When orthorhombic strontium bismuth sulfide Sr2Bi2S7 [Imma] is calculated with r2SCAN, the volume is 27 Å³ per atom. When C10H8BrN3O2 [P21/m] (-2% biaxial strain in the (001) plane) is calculated with PET-OMAD-S+D3(BJ) (machine-learned potential), the volume is 10 Å³ per atom. Experiment gives unstrained C10H8BrN3O2 (P21/m) a volume of 11.25 Å³/atom (295 K, diffraction).